Calculated properties

compound	space group	case	method	remark	calculated electronic band gap [eV]	experiment
cubic CsGaH4	F-43m	-	GGA-PBEsol	-	4.52	-
orthorhombic ordered TlAuSe1.5S0.5	Amm2	uniaxial [010] strain of -1.2%	HISS	doubtful	0.59	-
tetragonal Cd2La3In	P4/mmm	-	HSE	-	0.00	-
trigonal Ba3SrNb2O9	P-3m1	(10-10) plane strained biaxially by -3%	GGA-PBEsol	-	2.93	-
cubic TiNb2Ru	F-43m	pressure: 9 GPa	HSE	-	0.00	-
4H-Ge	-	(11-20) plane strained biaxially by +1.2%	HSE12s	-	0.54	-
CdHgTe2	P-4m2	3 + 3 superlattice	GW (G0W0 from r2SCAN)	-	0.52	-
Bi2InTe2Se2Cl	Cm	-	HSE	-	0.99	-
monoclinic ZrSSe	C2/m	-	DFT-LDA	-	0.29	ZrSSe (P-3m1): band gap 1.46 eV (single crystal, n-type, approximate)
BaMgSnSe4	P4/nbm	-	HSE	-	2.69	-
hexagonal AgCuAl2O4	P-6m2	-	r2SCAN0	-	3.34	-
rhombohedral CdGaAsS	R3m	-	r²SCAN	-	0.98	-
trigonal ordered Mg0.25Hg0.5Zn0.25Te	P3m1	[11-20], [0001] shear strain component = +1.12%	DFT-LDA	-	0.00	-
orthorhombic Ga2NP	Pmc21	lattice fixed to that of Al2NP	DFT-LDA	-	0.32	-
rhombohedral PdNiSi4	R-3m	-	TPSS	-	0.00	-
rhombohedral SrPdH6	R-3m	uniaxial ε_[0001] = -2.25%, ε⊥ = 0	GGA-PBEsol	-	1.52	-
monoclinic Hg2PCl2	C2/m	-	WC	-	1.64	-
rhombohedral SnHfO3	R3m	-	HSE	-	3.69	-
GeP	I4mm	on the lattice of SnP	DFT-LDA	-	0.00	unstrained GeP (C2/m): band gap 0.9 eV
SrIn2SnO6	R-3	-	HLE17	-	3.27	-
tetragonal LaHgAsO	P4/nmm	-	DD-RSH-CAM	-	1.00	-
Lu4CNO2	I4/mmm	-	OFR2	-	0.00	-
tetragonal Li2O	P42/mnm	(001) plane strained biaxially by +1%	GGA-PBEsol	-	3.36	unstrained Li2O (Fm-3m): band gap 8.0 eV
hexagonal Zr4AsC2S	P-6m2	-	r²SCAN	-	0.00	-